TiScO<sub>3</sub> (Pm-3m) / r2SCAN meta-GGA / density of states within about 0.2 eV of the Fermi level 0.568 states/eV per atom
Bi₂Zn₄CsAs (P4/mmm, #123) / MS0 / density of states within about 0.2 eV of the Fermi level 0.273 states/eV per atom
La<sub>2</sub>Fe<sub>2</sub>O<sub>3</sub>S<sub>2</sub> (I4/mmm), +2.4% strain along [110], no Poisson relaxation / DFT (PBEsol) / density of states within about 0.2 eV of the Fermi level 0.451 states/eV per atom / spin polarisation near the Fermi level -53.00 % / largest spin moment on one atom 3.144 μB / energy relative to the unstrained cell 4.928 meV/atom / uniaxial stress, positive in tension 4.387 GPa [experiment: unstrained La2Fe2O3S2 (anti-Sr2MnO2Mn2Sb2 type, tetragonal, I4/mmm): ordered moment = 3.3 μB (for Fe, 1.8 K, neutron powder diffraction)]
NbCr<sub>3</sub>Al<sub>2</sub>C<sub>2</sub> (P3m1) / HSEsol+SOC / density of states within about 0.2 eV of the Fermi level 0.311 states/eV per atom
PdV<sub>2</sub>AsTe (P2<sub>1</sub>/m) / AM05 / density of states within about 0.2 eV of the Fermi level 0.768 states/eV per atom
Y<sub>2</sub>SnC (P6<sub>3</sub>/mmc), -3.6% [11-20] uniaxial strain / r2SCAN meta-GGA / density of states within about 0.2 eV of the Fermi level 0.343 states/eV per atom / energy relative to the unstrained cell 13.95 meV/atom / uniaxial stress, positive in tension -5.495 GPa
Sc<sub>2</sub>Pd<sub>3</sub>ZnSi<sub>4</sub> (P-4m2), cell parameters taken from Y<sub>2</sub>Pd<sub>3</sub>ZnSi<sub>4</sub> / DFT (PBEsol) / density of states within about 0.2 eV of the Fermi level 0.347 states/eV per atom
LaPtPb<sub>2</sub>Si (I4mm) / HSE12 / density of states within about 0.2 eV of the Fermi level 0.234 states/eV per atom